AgHfZr in I4mm was studied in r²SCAN, where its lowest optical phonon at the zone centre (negative if imaginary) equals 109.5 cm⁻¹.

MoNb2V3 in R-3m ((0001) plane strained biaxially by -3%, remaining dimensions unchanged) was studied in r²SCAN, where its energy relative to the unstrained cell equals 42.50 meV/atom and its mean in-plane stress, positive in tension equals -15.44 GPa.

Within GGA-PBEsol, cubic yttria in Ia-3 is found to have a mean electron mass of 0.52 m_e.

Experiment gives Ge (Fd-3m) a volume of 22.63 Å³/atom (298 K, diffraction). Within Tersoff (force field), germanium in C2/m is found to have a volume of 24.0 Å³/atom.

Within r²SCAN, Mg2O6ScW in R3 (R3 configuration, 12% heteroatomic pairs) is found to have a density of 5.329 g/cm³, a mean distance to the nearest neighbour of 1.942 Å, a lattice constant a of 5.230 Å and a lattice constant c of 29.48 Å.

MgSSe4Zn4 in I-4m2 was studied in r²SCAN, where its theoretical smallest direct gap equals 2.221 eV.

Within optB88-vdW, MoTa5W4 in P4/mmm is found to have a theoretical band gap of 0.00 eV.

Within PET-MAD-S 1.6+D3(BJ) (machine-learned potential), AgI4Li2Na in Ama2 is found to have an energy of formation of -1.29 eV/atom.

In the lab, Fe3Se4 (monoclinic Cr3S4 type, C2/m) shows an ordered moment of 2.27 μB (powder, for Fe, 4.2 K, neutron diffraction). triiron tetraselenide in Fd-3m was studied in r²SCAN (remark: not the ground state; doubtful: two programs disagree under PBEsol), where its largest spin moment on one atom equals 3.275 μB.

BGaO4Sr in Pnma was studied in GGA-PBEsol, where its mean electron mass equals 0.42 m_e.

CoPd2 in Cmcm (parallel magnetic moments) was studied in HSE06, where its theoretical band gap equals 0.00 eV.

Mo2NbTa3 in P4/mmm was studied in rSCAN, where its density of states within about 0.4 eV of the Fermi level equals 0.947 states/eV per atom.

Au4CoRu4 in I4/mmm ((100) in-plane biaxial strain of -2.4%) was studied in GGA-PBEsol, where its density of states within about 0.2 eV of the Fermi level equals 1.177 states/eV per atom, its spin polarisation near the Fermi level equals -26.23 %, its largest spin moment on one atom equals 1.883 μB, its energy relative to the unstrained cell equals 17.33 meV/atom and its mean in-plane stress, positive in tension equals -7.601 GPa.

Pd5Al in Pmmn was studied in EAM (force field), where its volume equals 15.0 Å³/atom.

Within EV93, calcium strontium orthosilicate in Cmcm is found to have a mean electron mass of 0.64 m_e.

Within r²SCAN, Br4CsLi2Rb in Imm2 is found to have a longest distance from Li to its first shell of neighbours of 2.612 Å.

Within MACE-MPA-0 (machine-learned potential), NiPdSe2 in Pnnm is found to have a bulk modulus of 93 GPa.

Within r²SCAN+rVV10, Pb6S2SeTe3 in Pmmm (+1.5% biaxial strain in the (001) plane) is found to have a volume of 31.5 Å³/atom.

Within GGA-PBEsol, CoV3 in Pm-3n (-1% uniaxial deformation along [001]) is found to have a volume of 12.0 Å³/atom.

Within r²SCAN, Al3Ge2La2LuNi in Amm2 (+2% uniaxial deformation along [010]) is found to have a lattice constant a of 4.152 Å, a lattice constant b of 13.20 Å, a lattice constant c of 6.944 Å, a density of 6.440 g/cm³, a mean distance to the nearest neighbour of 2.723 Å and a shortest distance from Ni to its first shell of neighbours of 2.598 Å.

Within TASK, Mg6SiGe3 in Amm2 is found to have a theoretical band gap of 0.00 eV.

Au2PRbSe4 in I222 ((001) in-plane biaxial strain of +1.5%) was studied in HSE06 (remark: doubtful: two programs disagree under PBEsol), where its longest distance from Se to its first shell of neighbours equals 2.444 Å.

Experiment gives unstrained Bi2Se3 (rhombohedral, R-3m) a band gap of 0.3 eV (single crystal). rhombohedral bismuth(III) selenide (-1.5% uniaxial deformation along [1-100]) was studied in HSE06+D3, where its theoretical smallest direct gap equals 0.939 eV, its energy relative to the unstrained cell equals 1.403 meV/atom and its uniaxial stress, positive in tension equals -1.007 GPa.

Within optB88-vdW, Al4Cu3Ru in P4/mmm is found to have a density of states within about 0.2 eV of the Fermi level of 0.266 states/eV per atom.

InSiTi2 in P4/mmm was studied in r²SCAN, where its bulk modulus equals 120 GPa.

Ge5P6SnSr3 in Cm was studied in r²SCAN, where its theoretical band gap equals 0.17 eV.

Within PBE0-1/3, Pb2LiCuS2F2 in P-4m2 (-1.2% biaxial strain in the (001) plane) is found to have a theoretical smallest direct gap of 3.401 eV.

Within r²SCAN+D3(BJ), Ge3S4Te2 in P3m1 is found to have a density of states within about 0.2 eV of the Fermi level of 0.464 states/eV per atom.

Within GGA-PBEsol, Mo2Ru3 in P3m1 (12 GPa) is found to have a theoretical band gap of 0.00 eV.

PbSnZnSe3 in P3m1 was studied in r²SCAN (remark: doubtful: it relaxed to a cell whose proportions differ from the given one's by over 8%), where its energy of formation equals -0.51 eV/atom.

Within GGA-PBEsol, CdH6Sr2 in P-3m1 (keeping the Sr2MgH6 lattice) is found to have a mean electron mass of 0.34 m_e.

Ba3GeTe4 in P4/mmm was studied in LDA, where its hole mass (harmonic mean over directions) equals 0.407 m_e and its median energy of the optical transitions equals 2.705 eV.